TiTa [P-3m1]
functional: DFT-PBEsol
volume: 17.4 Å³/atom

ordered NaTa0.5Nb0.5O3 [R3], (0001) plane strained biaxially by +1%
functional: DFT-PBEsol
out-of-plane strain normal to (0001): -0.660 %

In4GaAs3Sb2 [Cm], -0.8% biaxial strain in the (010) plane
functional: PET-OMAD-S+D3(BJ) (machine-learned potential)
E_strain: 1.090 meV atom⁻¹
average of the two in-plane principal stresses (tension taken as positive): -0.777 GPa

FeMn2Sb [F-43m]
functional: DFT-r2SCAN
density of electronic states g(E) within roughly 0.2 eV on either side of the Fermi level: 0.929 states/eV per atom
average Fermi velocity: 2.973 10⁵ m/s
DOS spin polarization near E_F: -40.30 %
maximum spin magnetic moment on a single atom: 2.835 μB

ordered AlTe0.25Se0.375S0.375 [Cm]
functional: PET-OMat-S+D3(BJ) (machine-learned potential)
formation energy from the elements: -0.62 eV/atom

Sc2Se2Te, sheet
functional: HSEsol
calculated direct band gap: 2.290 eV

AlO6SbSr2 [Fm-3m], +1.5% uniaxial strain parallel to [110]
functional: DFT-PBE
static k value: 22.0

PbTe [Fm-3m], at 4 GPa
functional: PET-OMat-S (machine-learned potential)
volume: 32.5 Å³/atom
observed: PbTe (Fm-3m) at ambient pressure: volume 29.18 Å³/atom (diffraction)

CoSiV [F-43m]
functional: DFT-PBEsol
m_h* (harmonic average over directions): 0.670 m₀
VRH shear modulus G: 112.4 GPa
VRH Young's modulus: 286.0 GPa
elastic tensor component C11: 348.6 GPa
elastic tensor component C12: 140.2 GPa

N2NbZr [P-6m2]
functional: DFT-PBE
volume: 11.4 Å³/atom

CoFeNiPd [Pmmm], (100) plane strained biaxially by +3%
functional: DFT-PBEsol
density of electronic states g(E) within roughly 0.2 eV on either side of the Fermi level: 0.723 states/eV per atom
average Fermi velocity: 3.648 10⁵ m/s
DOS spin polarization near E_F: -54.76 %
maximum spin magnetic moment on a single atom: 2.864 μB
E_strain: 13.86 meV atom⁻¹
average of the two in-plane principal stresses (tension taken as positive): 5.824 GPa

Ag5Cu2In3 [Pm], (001) plane strained biaxially by -1.5%
functional: MACE-MPA-0 (machine-learned potential)
E_strain: 1.824 meV atom⁻¹
average of the two in-plane principal stresses (tension taken as positive): -0.997 GPa

AuB2C2Li [P-3m1]
functional: DFT-r2SCAN
remark: doubtful: it includes the strain energy of another functional's geometry
formation energy from the elements: -0.02 eV/atom

As4CaMgZn4 [P2/m], (001) plane strained biaxially by -2.4%
functional: DFT-PBEsol
remark: without LO-TO splitting
highest optical phonon frequency at Γ: 242 cm-1

ordered In0.2Al0.8P0.5Sb0.5 [Cm]
functional: DFT-r2SCAN
m_h* (harmonic average over directions): 0.328 m₀

Hg3SSeTe [P3m1]
functional: DFT-PBE
incompressibility: 40 GPa